Simulation summary

## barium manganese scandium sulfide (BaMnSc₂S₅) (space group Pnnm, No. 58)
r2SCAN+U+rVV10 results
volume: 22.2 A^3/atom

## gallium aluminum molybdenum telluride (GaAl₂MoTe₆) (space group C2, No. 5)
r2SCAN+rVV10 results
volume: 32.8 A^3/atom

## manganese molybdenum oxide (Mn₂MoO₆) (space group P-31m, No. 162)
r2SCAN+U results
volume: 10.3 A^3/atom

## KGe₂N₃ (space group Cmc2₁, No. 36)
r2SCAN results
volume: 13.1 A^3/atom

## Hf-Tc-Pd compound Hf₂TcPd (space group Fm-3m, No. 225)
r2SCAN results
volume: 17.5 A^3/atom

## LaCu2Au4 (space group Cmcm)
r2SCAN results
volume: 18.4 A^3/atom

## La₂ScNiPt₂C₄ (space group Pmm2, No. 25)
r2SCAN results
volume: 16.0 A^3/atom

## barium molybdenum tin arsenide (Ba₂MoSnAs₄) (space group P-1, No. 2)
r2SCAN results
volume: 30.7 A^3/atom

## magnesium aluminum selenide (MgAl₂Se₄) (space group P-3m1, No. 164)
r2SCAN results
volume: 24.6 A^3/atom

## La-Pd-Ag-Bi compound La₂PdAgBi₄ (space group Pccm, No. 49)
r2SCAN+rVV10 results
volume: 27.4 A^3/atom

## tungsten molybdenum oxide (W₂MoO₇) (space group P2₁, No. 4)
r2SCAN+U+rVV10 results
volume: 11.7 A^3/atom

## Zn₂GeO₃ (space group Pna2₁, No. 33)
r2SCAN results
volume: 13.6 A^3/atom

## indium telluride (InTe₂) (space group C2/m, No. 12)
r2SCAN+rVV10 results
volume: 36.9 A^3/atom

## BiFeInTe4 (space group P4/nmm)
r2SCAN+rVV10 results
volume: 31.2 A^3/atom

## MnRhO3 (space group P63/mmc)
r2SCAN+U results
volume: 10.6 A^3/atom

## nickel manganese titanium nitride (NiMnTi₂N₄) (space group I-4m2, No. 119)
r2SCAN results
volume: 9.3 A^3/atom

## lanthanum tantalum nitride (LaTa₄N₄) (space group I4/m, No. 87)
r2SCAN results
volume: 13.1 A^3/atom

## potassium nickel arsenide (K₂NiAs₂) (space group Cmcm, No. 63)
r2SCAN+rVV10 results
volume: 25.6 A^3/atom
experiment: volume 26.32 Å³/atom (diffraction)

## NiAs-type PtSb, no spin
r2SCAN+rVV10 results
volume: 20.6 A^3/atom
experiment: PtSb (P63/mmc): volume 20.10 Å³/atom (diffraction)

## copper iridium oxide (CuIrO₂) (space group P-1, No. 2)
r2SCAN results
volume: 11.1 A^3/atom

## yttrium copper magnesium sulfide (Y₂Cu₂MgS₅) (space group Cmcm, No. 63)
r2SCAN+rVV10 results
volume: 18.4 A^3/atom

## Co₂MnO₅(OH) (space group Pnma, No. 62)
r2SCAN results
volume: 8.1 A^3/atom

## Li₃₆Ni₉Ge₂O₃₁ (space group C2, No. 5)
r2SCAN+U results
volume: 9.2 A^3/atom

## MnInF3 (space group Pm-3m)
r2SCAN+U results
volume: 15.2 A^3/atom

## Be₂SiON₂ (space group P6₃mc, No. 186)
r2SCAN results
volume: 8.1 A^3/atom

## ScAlSiO₅ (space group C2/c, No. 15)
r2SCAN results
volume: 10.9 A^3/atom

## indium boride (In₂B) (space group P2₁/c, No. 14)
r2SCAN results
volume: 20.9 A^3/atom

## NiAs₂S₄ (space group Pnma, No. 62)
r2SCAN+rVV10 results
volume: 19.2 A^3/atom

## tin carbide (Sn₅C) (space group P-3m1, No. 164)
r2SCAN results
volume: 32.6 A^3/atom

## TiMo (space group Pm-3m)
r2SCAN results
volume: 15.7 A^3/atom

## SnRuTeO₇ (space group C2, No. 5)
r2SCAN+rVV10 results
volume: 11.3 A^3/atom

## magnesium vanadium oxide (MgV₂O₃) (space group I4/mmm, No. 139)
r2SCAN+U results
volume: 9.9 A^3/atom